First-principles data

1. SnGeSi14C4 (Pm): HSE06 hybrid DFT (remark: doubtful: it includes the strain energy of another functional's geometry) ΔH_f 0.34 eV/atom
2. CaRhP (P2_13, #198), (001) surface plane, 9.2-Å-thick slab: HSE06 hybrid DFT DOS within ~0.2 eV of E_F 0.425 states/eV per atom
3. MgVCo2 (P4/mmm, #123), (110) surface plane, 6.1-Å-thick slab: DFT (PBEsol) DOS within ~0.2 eV of E_F 0.958 states/eV per atom, spin polarization P close to the Fermi level 6.12 %, largest on-site spin moment 0.381 μB
4. La2SeF2Cl2 (R-3m, #166), 2D sheet, 2 ML: PET-MAD-S 1.6+D3(BJ) (machine-learned potential) cleaving energy 0.30 J/m^2
5. CaGeO3 wollastonite (P-1), Sn substituting for Ge (site 2 of 3), 1 in 6: DFT (PBEsol) substitution energy E_sub 1.48 eV
6. Hf2S2TeSe, 2D sheet: PET-MAD-S 1.6 (machine-learned potential) enthalpy of mixing from the two-dimensional end members HfSTe and HfSSe of the same structure type -0.178 meV atom⁻¹
7. BaBi2O4 (C2/m, #12): MS0 (remark: doubtful) harmonic mean of the directional hole effective masses 1.443 m_e
8. Nb3Ni2 (I4/mmm, #139), neutral v(Ni) defect, 25-atom supercell, Nb-rich conditions: HSE06 hybrid DFT (remark: doubtful: it includes the strain energy of another functional's geometry) defect formation energy 1.56 eV
9. Ni5Sb2 (P-1, #2), Sn(Sb) defect (10-fold site), 1 of 8 replaced: OFR2 (remark: doubtful: it includes the strain energy of another functional's geometry) substitution energy E_sub -0.07 eV
10. Nb3S4 (P6_3/m, #176), Sb(Nb) defect, 1 of 12 replaced: DFT-LDA DOS within ~0.4 eV of E_F 0.341 states/eV per atom
11. SrCaW2O8 (P2, #3): PET-OMat-S+D3(BJ) (machine-learned potential) bulk modulus 85 GPa
12. Cu2ZnGaTe4 (I-42m, #121), Mn(Cu) defect, 1 of 8 replaced: HSE06 hybrid DFT largest on-site spin moment 4.536 μB
13. SrBi2O6 (P-31m), neutral H interstitial, 27-atom cell, from the pure elements: DFT (PBEsol) defect formation energy -1.01 eV
14. juangodoyite Na2CuC2O6, Ag(Na) defect, 1 of 8 replaced: PBEsol+DMFT largest long-lived d-shell local moment in the paramagnetic state 0.840 μB, largest instantaneous d-shell magnetic moment 0.931 μB
15. rhombohedral Ba2BiTaO6, Zr(Ta) defect, 1 of 4 replaced: DD-RSH-CAM calculated largest E_g near the Fermi energy 3.220 eV, calculated energy separation between the highest filled and lowest empty states 0.000 eV [expt.: Ba2BiTaO6 (R-3): band gap = 3.2 eV (film, 40 nm, optical absorption)]
16. ScCo6Ge4Si2 (P6/mmm, #191), (10-11) surface plane, 7.4-Å-thick slab: HSE06 hybrid DFT DOS within ~0.2 eV of E_F 0.484 states/eV per atom